AuCuGa2O4 (#187) | MACE-MPA-0 (machine-learned potential) | enthalpy of formation -1.37 eV/atom
Cd2HgSe3 (#9), +0.75% (001) biaxial strain | Stillinger-Weber (force field) | mean atomic volume 28.1 Å³/atom
NBrCl (#2) | rVV10 | incompressibility 9 GPa
wurtzite-derived Mg2PN3, -2% (100) biaxial strain | HSE06 | calculated band gap 5.28 eV; vs expt.: unstrained Mg2PN3 (Cmc21): band gap = 5.0 eV (powder, diffuse reflectance)
TiIrRhPt (#47) | vdW-DF3-opt2 | mean atomic volume 14.4 Å³/atom
TaCo2Al (#225) | PBEsol+SOC | net spin moment 0.48 μB/atom; vs expt.: saturation moment per atom = 0.375 μB
GeSi7 (#8) | GFN1-xTB (tight binding) | mean atomic volume 22.3 Å³/atom
Ti2TaW5 (#12), +4.5% (001) biaxial strain | r²SCAN | longest Ta bond length in the first coordination shell 2.888 Å | relative change in the (001) interplanar spacing -4.217 %
alpha-SrSiO3 (C2/c), -0.8% biaxial strain in the (100) plane | PET-OMAD-S (machine-learned potential) | min. optical phonon freq. at Γ (imag. as negative) 84.41 1/cm
ZnAgCu (#107) | HSE06 (remark: doubtful) | mean magnitude of the group velocity on the Fermi surface 13.39 10⁵ m/s
SrAu2Cd (R-3m) | SOGGA11 | enthalpy of formation -0.47 eV/atom
TaNbN2 (#36) | PBEsol | shear modulus (VRH average) 242.0 GPa | Young's modulus (Voigt–Reuss–Hill average) 590.4 GPa | isotropic Poisson ratio (VRH) 0.220 | longitudinal acoustic velocity (polycrystalline average) 7.566 km/s | isotropic aggregate V_S 4.535 km/s | θ_D from elastic constants 679.0 K
CaAuH3 (R3m) | LDA | mean atomic volume 11.5 Å³/atom
Ba6GeO8 (#225) | rigid-ion Morse (force field) | incompressibility 62 GPa
ZrTe (P-6m2) | N12-SX | density of states N(E) averaged over approximately E_F ± 0.2 eV 0.066 states/eV per atom
In2Au3As5 (#160) | MS-PBEl | density of states N(E) averaged over approximately E_F ± 0.2 eV 0.538 states/eV per atom
post-perovskite MgGeO3 (Cmcm), -2% biaxial strain in the (010) plane | r²SCAN | min. optical phonon freq. at Γ (imag. as negative) 128.8 1/cm | mean electronic dielectric constant ε_∞ 3.581 | n_∞ (orientational average) 1.892; vs expt.: unstrained MgGeO3 (phase not stated): refractive index = 1.759 (at 589 nm, greatest principal value)
CaCu4P2 (#166), +1% (0001) biaxial strain | PBEsol | mean atomic volume 14.5 Å³/atom
BaCdF4 (#63) | LDA (remark: doubtful: it includes the strain energy of another functional's geometry) | enthalpy of formation -3.10 eV/atom
SBr (Aea2) | PET-OMat-S+D3(BJ) (machine-learned potential) (remark: doubtful: it relaxed to a cell whose proportions differ from the given one's by over 8%; without LO-TO splitting) | ω_max(Γ) 559 1/cm
Sr2CaAl3 (#123), keeping the Sr2CaMg3 lattice | PBEsol | density of states N(E) averaged over approximately E_F ± 0.2 eV 0.638 states/eV per atom | orientationally averaged unscreened plasma frequency 4.506 eV | ħω_p,ab 4.870 eV | unscreened plasma frequency along c 3.674 eV | mean ρ_0 × λ over crystal directions 15.70 10⁻¹⁶ Ω m² | in-plane ρλ product 14.44 10⁻¹⁶ Ω m²
layered perovskite strontium pyroniobate (#36) | PBEsol (remark: without LO-TO splitting) | ω_max(Γ) 844 1/cm; vs expt.: highest zone-centre phonon = 864.9 cm⁻¹ (300 K, Raman scattering)
AlGa4NPAs3 (#8) | r²SCAN | directionally averaged hole effective mass (harmonic mean) 0.327 m0 | maximum phonon frequency at Γ (simulation cell) 572.9 1/cm | mixing energy relative to Ga5NPAs3 and Al5NPAs3 in the Cm structure 28.96 meV atom⁻¹
LiO8 (#5) | r²SCAN (remark: doubtful) | mean nearest-neighbour (NN) spacing 1.318 Å | shortest O–neighbor distance in the first coordination shell 1.206 Å | longest O bond length in the first coordination shell 1.233 Å